Computed values

LiFe6Ge3Si [#160] by PBEsol => magnetic moment 0.98 μ_B/atom
Co2FeAl [#225], +0.5% uniaxial strain along [001] by vdW-DF-cx => magnetic moment 1.24 μ_B/atom [observed: unstrained Co2FeAl (L2_1, Fm-3m): saturation moment per atom 1.32 μB (4 K)]
VSnSe4, two-dimensional (2D) nanosheet, -0.75% biaxial strain in its plane by PBE => magnetic moment 0.15 μ_B/atom
FeCo3S8 [#148] by PBE => magnetic moment 0.21 μ_B/atom
MnZrO3 [#148], on the lattice of MnTiO3 by r²SCAN => magnetic moment 0.00 μ_B/atom
Ba2NdIn [#225], on the lattice of Sr2NdIn by PBE => magnetic moment 1.06 μ_B/atom
CoNiO2 [R-3m], -1.2% biaxial strain in the (11-20) plane by PBEsol => magnetic moment 0.25 μ_B/atom
L10 NiFe [#123] by PBEsol => magnetic moment 1.61 μ_B/atom [observed: NiFe (alloy, Fm-3m): saturation moment per atom 1.64 μB (magnetic induction)]
AuVO2 [R-3m], spins ferromagnetic by LDA (VWN) => magnetic moment 0.23 μ_B/atom
CuAu-I-type MnPd by WC => magnetic moment 0.00 μ_B/atom
CuCrHfSe4 [#10], +2% uniaxial strain along [001] by PBEsol => magnetic moment 0.42 μ_B/atom
β-MnNi by AM05 => magnetic moment 2.15 μ_B/atom
CsInVF5 [#74] by r²SCAN => magnetic moment 0.00 μ_B/atom
TiNbO4 [#29] by PBEsol => magnetic moment 0.11 μ_B/atom
FeCo2 [#12], +1.5% biaxial strain in the (001) plane by PW91 => magnetic moment 1.94 μ_B/atom
BaCoSO [Cmcm], +2.25% uniaxial strain along [010] by PBEsol => magnetic moment 0.71 μ_B/atom
VN [#225], on the lattice of NbN by LDA => magnetic moment 0.40 μ_B/atom
TiVO4 [#31], +2.25% shear strain between [001] and [100] by LDA => magnetic moment 0.17 μ_B/atom
Mo3Fe3Ge2 [#47] by rSCAN => magnetic moment 0.93 μ_B/atom
rutile NiF2 [P42/mnm] by r²SCAN0 => magnetic moment 0.00 μ_B/atom
CrZn3As2Cl2 [#35], +6.75% shear strain between [010] and [001] by PBEsol => magnetic moment 0.49 μ_B/atom
NdZnSbO [P4/nmm], -0.75% biaxial strain in the (001) plane by LDA => magnetic moment 0.78 μ_B/atom
Mn2ZnS3 [Immm] by HSEsol (remark: not the ground state) => magnetic moment 1.67 μ_B/atom
Gd2SiWO8 [#82] by SCAN => magnetic moment 1.17 μ_B/atom